Simulation summary

SrAgP [P6$_3$/mmc] / HSE06 / theoretical minimum vertical band gap: 0.879 eV
ordered AgTe$_{0.5}$SSe$_{0.5}$ [Cmc2$_1$] / optB88-vdW / theoretical minimum vertical band gap: 1.519 eV
K2LiInAs2 [Cmce], (110) surface, 4.9 Å film / HSE12s / theoretical minimum vertical band gap: 1.261 eV
Sb$_2$SSeI$_2$ [Pm] / rVV10 / theoretical minimum vertical band gap: 1.171 eV
BeHgS$_2$ [I$\bar{4}$2d] / HSE06 / theoretical minimum vertical band gap: 2.570 eV
Zn$_2$ZrF$_8$ (0 0 1) surface [C2/m], 8.5-Å-thick slab / PBEsol / theoretical minimum vertical band gap: 4.864 eV
Ga$_2$Te$_5$ [Cmc2$_1$], two-dimensional (2D) nanosheet, 2-layer stack / HISS / theoretical minimum vertical band gap: 1.671 eV / hole eff. mass (directional harmonic avg.): 0.395 m_e [measured: Ga2Te5 (I4/m): smallest direct gap = 1.36 eV (film, optical absorption corrected for scattering)]
InRhO$_3$ perovskite (0 0 1) surface, 10.5-Å-thick slab / HSE03 / theoretical minimum vertical band gap: 1.988 eV
LaSO [Cmce] / PBEsol+D3(BJ) / theoretical minimum vertical band gap: 1.932 eV
ordered Cs$_{1.5}$Rb$_{0.5}$KSb (11$\bar{2}$0) surface [P3m1], 15.4-Å-thick slab / HSE06 / theoretical minimum vertical band gap: 0.559 eV
γ-InSe [R3m] / HSE06@PBE / theoretical minimum vertical band gap: 0.995 eV [measured: smallest direct gap = 1.35 eV (rhombohedral)]
BiF3 [P-3c1] / HSE06 / theoretical minimum vertical band gap: 6.878 eV
MgPb$_3$S$_4$ (11$\bar{2}$0) surface [R$\bar{3}$m], 10.1-Å-thick slab / HISS / theoretical minimum vertical band gap: 1.241 eV
Si2GeN4 [P21/m], (010) surface, 7.4 Å film / HSE06 / theoretical minimum vertical band gap: 2.267 eV
ordered Sn$_{0.5}$Ge$_{0.5}$SSe [P2$_1$/m], two-dimensional (2D) nanosheet, 4-layer stack / HSE06 / theoretical minimum vertical band gap: 1.121 eV / hole eff. mass (directional harmonic avg.): 0.441 m_e
RaAgPoF (1 0 1) surface [P4/nmm], 8.4-Å-thick slab / SCAN+rVV10 / theoretical minimum vertical band gap: 0.525 eV